First-principles data

rock salt LiBr; BEEF-vdW; atomic volume 21.0 Å^3/atom [observed: volume 20.81 Å³/atom (diffraction)]
Ti5Ge3 (space group #193); HSEsol; atomic volume 15.4 Å^3/atom [observed: volume 16.06 Å³/atom (diffraction)]
CsGeB3O7 (space group #33); GGA-PBE; atomic volume 14.7 Å^3/atom [observed: volume 13.69 Å³/atom (293 K, diffraction)]
RbSb (space group #19); HSE06+D3; atomic volume 39.2 Å^3/atom [observed: volume 42.17 Å³/atom (diffraction)]
SbTeI (space group C2/m); SCAN; atomic volume 37.0 Å^3/atom [observed: volume 34.63 Å³/atom (diffraction)]
M-type hexaferrite BaFe12O19; r2SCAN0; atomic volume 10.7 Å^3/atom [observed: volume 10.55 Å³/atom (diffraction)]
CeRu2Si2 (space group #139); r2SCAN0; atomic volume 17.3 Å^3/atom [observed: volume 17.15 Å³/atom (diffraction)]
MnV2O4 (space group Fd-3m); r2SCAN0; atomic volume 10.9 Å^3/atom [observed: volume 11.04 Å³/atom (diffraction)]
FeB-type HfSi; r²SCAN; atomic volume 16.9 Å^3/atom [observed: volume 16.97 Å³/atom (diffraction)]
Sb5O7I (space group P21/c); BEEF-vdW; atomic volume 22.0 Å^3/atom [observed: volume 19.20 Å³/atom (diffraction)]
cotunnite-type CaH2 (space group Pnma); B3LYP; atomic volume 12.1 Å^3/atom [observed: volume 11.98 Å³/atom (diffraction)]
delta-HfN; GGA-PBE; atomic volume 11.8 Å^3/atom [observed: volume 11.53 Å³/atom (diffraction)]